Calculated properties

| compound | space group | case | method | remark | result | observed |
|---|---|---|---|---|---|---|
| BaRh3B2 | P6/mmm | - | r2SCAN | - | cell volume per atom 14.1 Å³/atom | - |
| GaAl2As3 | P3m1 | at the lattice parameters of InAl2As3 | r2SCAN | - | mean distance to the closest neighbouring atom 2.518 Å; mean bond length between the Ga site and its 4 nearest neighbours 2.523 Å | - |
| BaCu2GeSe4 | I222 | -1.5% biaxial strain parallel to (001) | PET-MAD-S 1.6+D3(BJ) (machine-learned potential) | - | strain energy Es 2.699 meV atom⁻¹; mean in-plane stress σ∥ (positive = tensile) -1.157 GPa | - |
| SrAuP | P-6m2 | - | AM05 | without LO-TO splitting | top zone-centre optical mode 233 cm^-1 | - |
| MgZn3SSe3 | P3m1 | - | SCAN+rVV10 | - | heat of formation -0.95 eV atom⁻¹ | - |
| Na2WO2F4 | C2/m | - | HSE06 | - | cell volume per atom 15.8 Å³/atom | Na2WO2F4 (Pbcn): volume 13.99 Å³/atom (diffraction) |
| Hf3ZrC | Pm-3m | - | LDA | - | density of states within about 0.2 eV of the Fermi energy 1.147 states/eV per atom | - |
| Li2Ga2SeTe3 | C2 | - | PBEsol | - | cell volume per atom 27.6 Å³/atom | - |
| HgZn4S4Te | R3m | - | PBEsol | doubtful | lattice thermal conductivity (κxx + κyy + κzz)/3 at room temperature 3.232 W/m-K; κph(300 K) perpendicular to the c axis 4.251 W/m-K; c-axis phonon thermal conductivity κph at room temperature 1.195 W/m-K; directionally averaged lattice thermal conductivity at room temperature without isotope scattering 3.330 W/m-K | - |
| SrMn2NAs | Cmcm | - | SevenNet-l3i5 (machine-learned potential) | - | B0 60 GPa | - |
| Sc2In3GaN6 | C2/m | - | r2SCAN+D3(BJ) | - | heat of formation -0.75 eV atom⁻¹ | - |
| InPd2Ga | Cmcm | - | r2SCAN | - | heat of formation -0.55 eV atom⁻¹ | - |
| CuPdAg4 | Pmmm | - | HSE06 | without LO-TO splitting | top zone-centre optical mode 177 cm^-1 | - |
| Ba2SrNb2O8 | R-3m | at the lattice parameters of Ba2SrV2O8 | DD-RSH-CAM | - | computed energy gap 7.61 eV | - |
| Sr2MgAu | Amm2 | - | r2SCAN | - | heat of formation -0.42 eV atom⁻¹ | - |
| Li2HfBr6 | P-31m | - | rVV10 | - | minimum optical phonon frequency ω_min at the Γ point (imaginary modes negative) 60.64 cm^-1 | - |
| Ge3SeS5 | P3m1 | on the lattice of Pt3SeS5 | r2SCAN+D3(BJ) | - | mean distance to the closest neighbouring atom 2.456 Å; mean bond length between the Ge site and its 6 nearest neighbours 2.461 Å | - |
| PdNi2InSb | P3m1 | at 5 GPa | r2SCAN | - | volumetric change -3.366 % | - |
| Ga3AlNAs3 | Pmm2 | - | r2SCAN | - | cell volume per atom 19.1 Å³/atom | - |
| Cs2CaCl4 | I4/mmm | - | r2SCAN | - | unit-cell parameter a 5.379 Å; cell parameter along the c axis 17.32 Å; ρ 2.966 g/cc; mean distance to the closest neighbouring atom 2.918 Å | - |
| Cd4SnS4Te | R3m | - | r2SCAN | - | cell volume per atom 22.5 Å³/atom | - |
| Ag2CuGaF6 | C2/m | - | LDA | - | effective mass of electrons 0.82 m₀ | - |
| Hf3Pd | P4/mmm | - | PBEsol | - | Debye temperature from elastic constants 245.7 K | - |
| BaAgCuSi | R3m | - | PBEsol | - | heat of formation -0.22 eV atom⁻¹ | - |